Simulation summary

ordered Hf0.5Ti0.5N (space group #187) was studied in GGA-PBE, where its theoretical density equals 9.858 g/cm³, its average nearest-neighbour interatomic distance equals 2.192 Å, its cell parameter a equals 3.060 Å, its unit-cell edge length c equals 5.283 Å and its mean Ti-site bond distance (CN = 6) equals 2.177 Å.
Within GGA-PBE, MgY4ScRh2 (space group #166) is found to have a theoretical density of 5.586 g/cm³, an average nearest-neighbour interatomic distance of 3.051 Å, a cell parameter a of 5.031 Å, a unit-cell edge length c of 25.66 Å and a mean Rh-site bond distance (CN = 14) of 3.338 Å.
Within GGA-PBEsol, B1 caesium bromide is found to have a theoretical density of 3.805 g/cm³, an average nearest-neighbour interatomic distance of 3.594 Å, a cell parameter a of 7.189 Å and a mean Br-site bond distance (CN = 6) of 3.594 Å. Experimentally, it has a = 7.23 Å (β, rock-salt). Experimentally, CsBr (CsCl type, Pm-3m) has a density of 4.4 g/cm³.
BaRuO2S (space group #123) was studied in GGA-PBE, where its theoretical density equals 6.112 g/cm³, its average nearest-neighbour interatomic distance equals 2.313 Å, its cell parameter a equals 4.168 Å, its unit-cell edge length c equals 4.730 Å and its mean Ba-site bond distance (CN = 4) equals 2.947 Å.
Ca4SbI5 (space group I4/mmm) was studied in PBE+D3(BJ), where its theoretical density equals 3.766 g/cm³, its average nearest-neighbour interatomic distance equals 3.084 Å, its cell parameter a equals 6.230 Å, its unit-cell edge length c equals 20.83 Å and its mean Sb-site bond distance (CN = 6) equals 3.078 Å.
FeMnPdNi (space group Pmmm) was studied in GGA-PBE, where its theoretical density equals 8.703 g/cm³, its average nearest-neighbour interatomic distance equals 2.627 Å, its cell parameter a equals 3.632 Å, its b lattice parameter equals 3.798 Å, its unit-cell edge length c equals 3.816 Å and its mean Mn-site bond distance (CN = 12) equals 2.651 Å.
layered perovskite K2MgF4 was studied in GGA-PBE, where its theoretical density equals 2.735 g/cm³, its average nearest-neighbour interatomic distance equals 2.205 Å, its cell parameter a equals 4.032 Å, its unit-cell edge length c equals 13.33 Å and its mean Mg-site bond distance (CN = 6) equals 2.020 Å. When it is measured, the density is 2.88 g/cm³ (pycnometry) and a = 3.977, c = 13.16 Å (tetragonal).
Pr2CoTiO6 (space group #225) was studied in GGA-PBEsol, where its theoretical density equals 7.341 g/cm³, its average nearest-neighbour interatomic distance equals 2.045 Å, its cell parameter a equals 7.597 Å and its mean Pr-site bond distance (CN = 12) equals 2.686 Å.
BAl5N5As (space group #156) was studied in rVV10, where its theoretical density equals 3.347 g/cm³, its average nearest-neighbour interatomic distance equals 1.882 Å, its cell parameter a equals 3.014 Å, its unit-cell edge length c equals 18.33 Å and its mean B-site bond distance (CN = 3) equals 1.809 Å.
Within r²SCAN, CsTlCl3 (space group Fm-3m) (-2% biaxial strain in the (001) plane) is found to have a theoretical density of 4.372 g/cm³, an average nearest-neighbour interatomic distance of 2.878 Å, a minimum first-shell distance around Cs of 3.871 Å, a maximum first-shell Cs–neighbour separation r_max of 3.929 Å and a strain perpendicular to the (001) plane of 0.973 %.
Within PBE+D3(BJ), AlBAs2 (space group #187) is found to have a theoretical density of 4.158 g/cm³, an average nearest-neighbour interatomic distance of 2.197 Å, a cell parameter a of 3.662 Å, a unit-cell edge length c of 19.36 Å and a mean As-site bond distance (CN = 3) of 2.244 Å.
Within r²SCAN, alpha-caesium tin bromide is found to have a theoretical density of 4.091 g/cm³, an average nearest-neighbour interatomic distance of 3.163 Å, a cell parameter a of 5.843 Å and a mean Sn-site bond distance (CN = 6) of 2.921 Å. Measurements on it find a = 5.785 Å (cubic perovskite, powder XRD).
Within GGA-PBE, BaCaRuO4 (space group #107) is found to have a theoretical density of 5.705 g/cm³, an average nearest-neighbour interatomic distance of 2.151 Å, a cell parameter a of 3.919 Å and a unit-cell edge length c of 12.98 Å.
ordered AlP0.8As0.2 (space group #82) was studied in GGA-PBEsol, where its theoretical density equals 2.651 g/cm³, its average nearest-neighbour interatomic distance equals 2.377 Å, its cell parameter a equals 8.711 Å, its unit-cell edge length c equals 5.510 Å and its mean Al-site bond distance (CN = 4) equals 2.386 Å.
Within r²SCAN, KScHf2O6 (space group #38) is found to have a theoretical density of 6.545 g/cm³, an average nearest-neighbour interatomic distance of 2.085 Å, a cell parameter a of 8.136 Å, a b lattice parameter of 5.659 Å, a unit-cell edge length c of 5.919 Å and a mean Hf-site bond distance (CN = 4) of 2.025 Å.
Within GGA-PBEsol, ZnPbS2 (space group #59) is found to have a theoretical density of 6.723 g/cm³, an average nearest-neighbour interatomic distance of 2.554 Å, a cell parameter a of 3.713 Å, a b lattice parameter of 5.706 Å, a unit-cell edge length c of 7.852 Å and a mean Zn-site bond distance (CN = 6) of 2.601 Å.